Simulation summary

Task: estimate the PET-OMat-S (machine-learned potential) result for Zr6CuGe2 (P-62m).
Answer: cell volume per atom 20.0 Å³ per atom

Task: estimate the r²SCAN result for tetragonal Ti<sub>3</sub>Cu (P4/mmm).
Answer: cell volume per atom 15.7 Å³ per atom
In the lab, Ti3Cu (P4/mmm) shows a volume of 15.53 Å³/atom (diffraction).

Task: estimate the AM05 result for Li3CuAgO4 (Cm).
Answer: cell volume per atom 10.4 Å³ per atom

Task: estimate the HSE06 result for TaV3CrRh (Pm).
Answer: cell volume per atom 13.6 Å³ per atom